β-LiAsSe2; HSE06; calculated band gap: 1.17 eV [measured: optical gap = 1.06 eV (at an unstated temperature)]
Mg(OH)2 (Pmn21, #31); r2SCAN+rVV10; formation energy: -1.85 eV/atom [measured: Mg(OH)2 (P-3m1): formation enthalpy = -1.916 eV/atom (298 K, crystalline)]
Li3Al2(PO4)3 (C2, #5); r2SCAN; energy above competing phases: 65 meV/atom; cohesive energy: 5.49 eV/atom
Cu2Mg3Ni2O8 (P-1, #2); r2SCAN; lead of parallel spins over the best other order: -10 meV per magnetic atom
LiClO4 (P-1); r2SCAN+rVV10; formation energy: -0.70 eV/atom [measured: LiClO4 (Pnma): formation enthalpy = -380.7 kJ/mol (298 K)]
Cs2CuSb (P3121, #152); HSEsol; volume: 39.9 Å³/atom
GdIrB2 (Pnma, #62); r2SCAN; formation energy: -0.75 eV/atom
B2O3 (C2, #5); r2SCAN+rVV10; bulk modulus: 53 GPa [measured: B2O3 (amorphous): bulk modulus = 12.1 GPa (293 K)]
Au2ReCl6 (P2/c, #13); r2SCAN+rVV10; volume: 24.4 Å³/atom
AcSiI (P-3m1, #164); optB86b-vdW; volume: 32.7 Å³/atom
GaAlO3 (R-3, #148); r2SCAN; magnetic moment: 0.00 μB/atom
FeAl3 (P42/mnm, #136), compare: mixture; PBE; band gap in PBE: 0.14 eV